DFT results

compound & space group & case & theory & remark & average volume per atom [Å^3/atom] & measured \\
\hline
LaCuAl$_{2}$Ga & No. 107 & -3% (001) biaxial strain & rMS-RPBEl & - & 18.8 & - \\
RbCaH$_{2}$F & No. 123 & uniaxial [100] strain of -0.8% & DFT (LDA) & - & 16.4 & - \\
Sr$_{2}$PdAl$_{3}$ & No. 187 & - & vdW-DF2 & - & 28.1 & - \\
HfNiCuIn & No. 216 & - & r2SCAN+rVV10 & - & 15.3 & - \\
MgCdPb$_{2}$Sb$_{4}$ & No. 82 & - & DFT (LDA) & - & 34.4 & - \\
Hf4PtRh & P4/mmm & - & SOGGA & - & 18.3 & - \\
PtTeSe & No. 10 & - & BEEF-vdW & - & 25.0 & - \\
In2Ga2AsP2Sb & P2 & at 0.5 GPa & SevenNet-l3i5 (machine-learned potential) & - & 26.2 & - \\
Mg$_{3}$ZnO$_{4}$ & No. 215 & - & PET-OMat-S (machine-learned potential) & - & 12.3 & - \\
ZnBr$_{3}$ & No. 5 & - & hybrid DFT (HSE06) & - & 36.8 & - \\
LiCo2GaO4 & I-42m & - & BLYP & not the ground state & 12.1 & - \\
TaV3Pt4Al4 & P-43m & - & PET-OMat-S (machine-learned potential) & - & 17.5 & - \\
rock-salt HfC & - & uniaxial [110] strain of +0.5% & rVV10 & - & 12.8 & - \\
TeO$_{3}$ & No. 167 & +0.8% (10-10) biaxial strain & PET-MAD-S 1.6 (machine-learned potential) & - & 11.7 & unstrained TeO3 (R-3c): volume 11.35 Å³/atom (diffraction) \\
Cd3ZnTeS3 & Pmm2 & - & hybrid DFT (HSE06) & - & 26.2 & - \\
ReO$_{3}$ & No. 123 & - & DFT (LDA) & - & 12.7 & ReO3 (Pm-3m): volume 13.02 Å³/atom (diffraction) \\
RbHgAlF$_{6}$ & No. 149 & - & SevenNet-0 (machine-learned potential) & - & 18.4 & - \\
Ga$_{2}$B$_{4}$As$_{3}$Sb$_{3}$ & No. 156 & -1% (0001) biaxial strain & DFT-PBEsol & - & 18.3 & - \\
TiAgZnIn & No. 35 & - & SOGGA & - & 16.7 & - \\
HgPb$_{2}$Sn$_{3}$Te$_{6}$ & No. 12 & - & DFT (r2SCAN) & - & 32.5 & - \\
ZrSn2S4Se2 & P3m1 & at 3 GPa & PET-OMat-S+D3(BJ) (machine-learned potential) & - & 21.6 & - \\
Ge$_{4}$SF$_{6}$ & No. 146 & P = 1.5 GPa & rVV10 & - & 16.3 & - \\
CsPdBr$_{3}$ & No. 12 & - & r2SCAN+D3(BJ)-ATM & - & 36.1 & - \\
Te & No. 152 & - & DFT (r2SCAN) & - & 36.4 & volume 33.77 Å³/atom (diffraction) \\
Sb4AlP4As & I-4m2 & - & DFT-PBEsol & - & 26.1 & - \\
K$_{2}$NiF$_{2}$Br$_{2}$ & No. 12 & - & HISS & - & 22.6 & - \\
HfMoGe$_{2}$ & No. 44 & - & PET-OMat-S (machine-learned potential) & - & 18.4 & - \\
In$_{2}$Al$_{3}$As$_{3}$P$_{2}$ & No. 44 & - & DFT (r2SCAN) & - & 24.0 & - \\
Ga$_{4}$AlBN$_{6}$ & No. 146 & - & MACE-MPA-0 (machine-learned potential) & - & 10.3 & - \\
Sc$_{2}$InN$_{3}$ & No. 164 & -1.2% (0001) biaxial strain & TM & - & 11.7 & - \\
Zr$_{2}$SiGeO$_{8}$ & No. 119 & - & HISS & - & 11.2 & - \\
β-BeO & - & +1.2% (100) biaxial strain & PBEsol+D3(BJ) & - & 7.1 & unstrained BeO (P42/mnm): volume 6.97 Å³/atom (diffraction) \\